an Au₄Ti(2 3 1) slab (I4/m, tetragonal) was studied in DFT (r2SCAN), where its specific surface energy equals 1.3 J/m2.

Within DFT (r2SCAN), GeSe₃Th₄ (I4/mmm, tetragonal) is found to have a K0 of 102 GPa.

RbBS3 (P21/c) was studied in r²SCAN+rVV10, with faces that a learned potential relaxed and DFT didn't, where its E_f (5 nm NP, from slabs relaxed by MLIP, not DFT) equals -0.804 eV atom⁻¹.

ScTaO4 (C2/m) was studied in G0W0 with spin-orbit coupling, where its theoretical band-gap energy equals 6.4 eV.

a Ga₂GeI₈(0 2 1) slab (C2/m, monoclinic) was studied in r²SCAN+rVV10, where its specific surface energy equals 0.2 J/m2.

K₂Te₂Zn (Ibam, orthorhombic) was studied in DFT (r2SCAN), where its shear modulus μ equals 9 GPa and its Young's modulus equals 24 GPa.

Within hybrid DFT (HSE06), Ba₂O₃Zn (C2/c, monoclinic) is found to have a theoretical Eg (direct) of 4.42 eV and a theoretical Eg^SOC of 4.40 eV.

Fe₅Ni₂ (I4/mmm, tetragonal) was studied in DFT (r2SCAN), where its lowest E_f (antisite pair) equals -0.27 eV.

Within r²SCAN+rVV10, an AgInSe₃Zn(0 0 1) slab (I4̄2d, tetragonal) is found to have a specific surface energy of 0.6 J/m2.

Bi₂Na₅Rb (P3m1, trigonal) was studied in r²SCAN+rVV10, where its theoretical Eg (direct) equals 0.10 eV and its theoretical Eg^SOC equals 0.00 eV.

Li₂Se₄SnSr (I4̄2m, tetragonal) was studied in DD-r²SCANH with spin-orbit coupling, where its smallest vertical gap relative to the band gap Eg, both from DD-r2SCANH equals 0.00 eV.

B2 PtSc was studied in r²SCAN+rVV10, where its K0 equals 156 GPa.

Within r²SCAN+rVV10, CF₃I (Cmce, orthorhombic) is found to have a STH level depth of 1.00 eV, a self-trapping energy EST of a hole of 0.16 eV and a hole polaron hopping barrier of 0.105 eV.

a Br₆Cs₄Tl(1 0 1) slab (P4/mnc, tetragonal) was studied in band alignment (HSE06, as a correction to r²SCAN+rVV10) (remark: the crystal distorts in a learned potential), where its HSE06 limiting barrier height for carriers from CdTe equals -0.91 eV, its HSE06 hole injection barrier from CdTe at the lowest-energy surface equals -0.91 eV and its HSE06 conduction band offset relative to CdTe for the most stable surface equals -0.12 eV.

a Ti3P-type SiTa₃(1 1 0) slab was studied in the study of adsorption in HSE06 (starting from r²SCAN's structures), where its DFT-HSE06 adsorption energy of atomic hydrogen equals -1.068 eV.

Within DFT-PBEsol, TaW3B4 (Pmm2) is found to have a magnetic moment per atom of 0.0 μ_B/atom.

Al₂MgN₄Si (Pmn2₁, orthorhombic) was studied in r²SCAN+rVV10, where its formation energy from the elements equals -1.5 eV atom⁻¹.

a NiSb₃(1 0 0) slab (Im3̄, cubic) was studied in the study of adsorption in HSE06+D4 (starting from r²SCAN's structures), where its ΔE_ads(OH) at the HSE06-D4 level equals 0.07 eV, its Cl adsorption energy (HSE06+D4) equals -0.72 eV and its HSE06-D4 adsorption energy of Cl relative to that of OH equals -0.79 eV.

Within r²SCAN+rVV10, Al₂Ca₃O₆ (R3, rhombohedral) is found to have a ρ_calc of 2.99 g/cm^3, a decomposition energy ΔEd (compound minus competing phases) of 77 meV atom⁻¹ and a cohesive energy per atom of 6.11 eV atom⁻¹. Experiment gives Al2Ca3O6 (phase not stated) a density of 3.038 g/cm³ (298 K, cubic).

Within r²SCAN+rVV10, AgGe₂Te₃ (Immm, orthorhombic) is found to have a K0 of 61 GPa.

Within r²SCAN+U, MoO₅P (Cc, monoclinic) is found to have a shear modulus μ of 45 GPa and a Young's modulus of 111 GPa.

S₄SiSr₂ (P2₁/m, monoclinic) was studied in r²SCAN+rVV10, where its K0 equals 41 GPa.

Within vdW-DF-cx, cubic PbTiO3 (Pm-3m) is found to have a formation energy from the elements of -2.4 eV atom⁻¹. In experiments on PbTiO3 (P4mm), the formation enthalpy is -1194 kJ/mol (298 K, Kubaschewski's thermochemical tables).

Within rev-vdW-DF2, a Nb₂Te₆Zr(2 0 1̄) slab (C2/m, monoclinic) is found to have an E_vac − EF of 5.1 eV.